Computed values

Q: What does PBEsol give for BiNaS₂ in R-3m (in the AgBiS₂ lattice)?
A: The calculated band-gap energy is 1.24 eV.
Measurements on BiNaS2 (alloy, Fm-3m) find a band gap of 1.4 eV (nanostructure, optical absorption).

Task: estimate the r2SCAN result for Zr5Al2B3 in R-3m.
Answer: formation energy from the elements -0.41 eV/atom

Task: estimate the v2-sregTM result for BiNa₂S₂ScSe₂ in P2/m.
Answer: hole effective mass mh* harmonically averaged over directions 0.441 m₀ and median optical transition energy 4.397 eV

Q: What does TASK give for Bi₂ClLaO₄ in P4/mmm (+1% biaxial strain parallel to (001))?
A: The strong-absorption edge at α = 10 × 10⁴ cm⁻¹ is 4.425 eV, the 589 nm reflectivity is 13.61 %, the 589 nm refractive index is 2.169, the k (589 nm) is 0.000, the 193 nm refractive index is 2.646 and the k (193 nm) is 0.931.

Task: estimate the MACE-MPA-0 (machine-learned potential) result for AlBi₂Ga in Ama2.
Answer: B0 46 GPa

Q: What does r2SCAN give for CoFe₂Ge in F-43m (+1% strain applied along the [001] axis)?
A: The calculated band-gap energy is 0.00 eV.

Task: estimate the r2SCAN result for Ga₂GeO₅ in Pnnm (under 5 GPa).
Answer: distance from Ga to its farthest first-shell neighbor 2.083 Å and volume change -3.377 %

Q: What does SCAN give for AgAuSn in F-43m?
A: The density of states N(E) averaged over approximately EF ± 0.2 eV is 0.357 states/eV per atom and the Fermi-surface average of vF is 11.54 10⁵ m/s.

Q: What does vdW-DF3-opt1 give for C₃₄H₅₄S₂ in P-1 (remark: doubtful: it includes the strain energy of another functional's geometry)?
A: The formation energy from the elements is -0.14 eV/atom.

Task: estimate the r2SCAN result for Pd₆SbY in P4/mmm (-2.4% strain applied along the [001] axis).
Answer: density of states N(E) averaged over approximately EF ± 0.2 eV 0.426 states/eV per atom, strain-induced change in total energy 3.343 meV per atom and uniaxial stress (tension positive) -2.601 GPa

Q: What does MACE-MPA-0 (machine-learned potential) give for AlSc₁₂Sn₃ in P4/mmm?
A: The lowest zone-centre optic mode frequency (negative when imaginary) is 57.69 cm-1.

Task: estimate the r2SCAN+D3(BJ) result for Se₅Ti in Cmcm.
Answer: a 3.562 Å, b 13.40 Å, cell parameter along the c axis 12.13 Å, crystal density 5.076 g/cm³, average nearest-neighbor distance 2.491 Å and shortest Se–neighbor distance in the first coordination shell 2.330 Å

Q: What does N12 give for NiPtRh in P3m1?
A: The V/N is 13.4 Å³ per atom.

Task: estimate the r2SCAN result for C₂N₃Si₃W₂ in R3m (under 16 GPa).
Answer: a 2.754 Å, cell parameter along the c axis 38.81 Å, crystal density 10.12 g/cm³, average nearest-neighbor distance 1.964 Å and W-site bond length averaged over the 6 nearest neighbours 2.270 Å

Task: estimate the HSE06 result for Cd₈SeTe₇ in Pmm2.
Answer: calculated band-gap energy 1.39 eV

Q: What does SCAN give for Mg2IrCuO6 in R3 (remark: doubtful: it includes the strain energy of another functional's geometry)?
A: The formation energy from the elements is -1.64 eV/atom.

Q: What does HSE12 give for MnSb₂Sc in P-3m1?
A: The density of states N(E) averaged over approximately EF ± 0.2 eV is 0.328 states/eV per atom, the DOS spin polarization near EF is 76.13 % and the highest spin moment of any atom is 4.481 μ_B.

Task: estimate the PBEsol result for AuSbSn in R-3m.
Answer: formation energy from the elements -0.07 eV/atom

Task: estimate the WC result for TlAgPtF6 in P312 (remark: doubtful: it includes the strain energy of another functional's geometry).
Answer: formation energy from the elements -1.39 eV/atom

Task: estimate the LDA result for Li2HgGeS2Se2 in Fmm2 (-1% biaxial strain in the (001) plane).
Answer: average electron effective mass 0.17 m₀

Q: What does r2SCAN+D3(BJ) give for C₁₂H₆Se₆ in C2/c (under 4 GPa)?
A: The a is 21.99 Å, the crystal density is 3.477 g/cm³, the average nearest-neighbor distance is 1.355 Å, the shortest Se–neighbor distance in the first coordination shell is 1.844 Å and the distance from Se to its farthest first-shell neighbor is 1.912 Å.
In the lab, C12H6Se6 (C2/c) shows a = 24.64, b = 11.077, c = 5.64 Å (single crystal, 295.02 K, single-crystal X-ray diffraction, on the paper's own axes).

Task: estimate the r2SCAN+rVV10 result for C₂GeN₂Se₂ in P-1.
Answer: V/N 20.3 Å³ per atom

Task: estimate the HSE06 result for Pb2Ga2O5 in Immm.
Answer: calculated smallest direct gap 3.128 eV

Q: What does HSE06 give for monoclinic O₂Zr in P2₁/c (strained +3% in shear between [010] and [100])?
A: The calculated band-gap energy is 5.30 eV.
Experiment gives unstrained O2Zr (P21/c) a band gap of 5.5 eV.